Simulation summary

PBEsol predicts that tetragonal NiAsO<sub>4</sub> (space group I4<sub>1</sub>md) has a largest spin moment on one atom of 0.760 μB.
HSEsol gives orthorhombic CaPtAl(100) (space group Pnma) (3.5 Å thick layer) (remark: doubtful: it includes the strain energy of another functional's geometry) a surface energy of 1.25 J/m².
r2SCAN predicts that Co substituting for Ni (CoNi) (9-fold site) in trigonal MgScNi (space group P31m) (substituted fraction x = 1/9) has a density of states within about 0.4 eV of the Fermi level of 0.778 states/eV per atom.
PET-OMat-S (machine-learned potential) gives Ru4Rh3 (space group P63/m) a lowest optical phonon at the zone centre (negative if imaginary) of 136.6 cm⁻¹.
PBEsol predicts that AcOCl (space group P4/nmm) has a volume of 20.8 Å³ per atom. When it is measured, the volume is 21.31 Å³/atom (diffraction).
r2SCAN predicts that rhombohedral Mo<sub>3</sub>PtS<sub>4</sub>Te<sub>4</sub> (space group R3m) has a volume of 22.8 Å³ per atom.
PBEsol gives a slab cut parallel to the (100) plane of YCu<sub>2</sub>Si<sub>2</sub> (≈8-Å-thick layer) a theoretical band gap of 0.00 eV.
PBEsol gives N substituting for O in BaAuO2 (space group P63/mmc) (1 in 16) a substitution energy of 3.70 eV.
r2SCAN gives neutral antisite Mn on the Rh sublattice (MnRh) (next to 2 Ge and 6 Mn) in trigonal Mn<sub>2</sub>Rh<sub>3</sub>Ge (space group P-3m1) (36-atom supercell, referenced to the pure elements) (remark: doubtful: it includes the strain energy of another functional's geometry) a formation energy of 1.63 eV.
HSE06 gives monoclinic RuAsSe(100) (space group P2<sub>1</sub>/c) (11.2 Å thick layer) an ionization energy of 5.42 eV.
HSE06 gives monoclinic Rb<sub>2</sub>ZrCl<sub>2</sub>I<sub>4</sub>(001) (space group C2/m) (6.4 Å thick layer) an electron affinity of 3.53 eV.
LDA gives monoclinic CdHg<sub>4</sub>ZnS<sub>6</sub>(010) (space group Cm) (12.2 Å thick layer) an ionization energy of 5.82 eV.
LDA gives the (110) surface of Y3Sc7 (space group C2/m) (9.0 Å film) a theoretical band gap of 0.00 eV.
r2SCAN+SOC gives Y substituting for Hf (Y<sub>Hf</sub>) in rhombohedral Hf<sub>2</sub>V<sub>3</sub>Rh (space group R-3m) (substituted fraction x = 1/8) a substitution energy of 1.35 eV.
HSE06 predicts that a neutral Ge-site vacancy (VGe) (site 2 of 3) in trigonal ZrNi<sub>6</sub>Ge<sub>6</sub> (space group P-31m) (39-atom supercell, referenced to the pure elements) (remark: doubtful: it includes the strain energy of another functional's geometry) has a formation energy of 1.94 eV.
DD-r2SCANH gives monoclinic La<sub>2</sub>Ti<sub>2</sub>SiO<sub>9</sub> (space group C2/m) a theoretical widest gap near the Fermi level of 4.831 eV and a theoretical gap between filled and empty levels of 4.831 eV.
r2SCAN predicts that hexagonal Ba<sub>3</sub>RhC<sub>3</sub>N<sub>3</sub> (space group P6<sub>3</sub>/m) has a lattice constant a of 9.269 Å and a lattice constant c of 5.818 Å. In experiments on Ba3RhC3N3 (P63/m), a = 9.233, c = 5.816 Å (293 K, synchrotron powder diffraction).
r2SCAN+D3(BJ)-ATM gives the (11-20) surface of ScSH (space group P-6m2) (3.5 Å film) an electron affinity of 5.60 eV.
r2SCAN gives orthorhombic ordered PbS<sub>0.4</sub>Se<sub>0.6</sub>(010) (space group Immm) (12.1 Å thick layer) an electron affinity of 3.13 eV.
LDA predicts that orthorhombic Co<sub>2</sub>Cu<sub>5</sub>(100) (space group Immm) (6.1 Å thick layer) (remark: doubtful: it includes the strain energy of another functional's geometry) has a surface energy of 2.78 J/m².
HSE06 predicts that Ag substituting for Ti (AgTi) in α-TiAu (substituted fraction x = 1/16) has a density of states within about 0.4 eV of the Fermi level of 0.454 states/eV per atom.
r2SCAN predicts that the (0001) surface of C40 TiSi2 (space group P6222) (6.5 Å film) has a surface energy of 1.94 J/m².
r2SCAN gives monoclinic Sr<sub>4</sub>Mg<sub>2</sub>BiP<sub>3</sub> (space group Cm) an electron effective mass of 0.36 electron masses.
HSE06 predicts that rhombohedral Ba<sub>2</sub>Pd<sub>6</sub>GaAs(11-20) (space group R-3m) (9.9 Å thick layer) has a density of states within about 0.2 eV of the Fermi level of 0.330 states/eV per atom.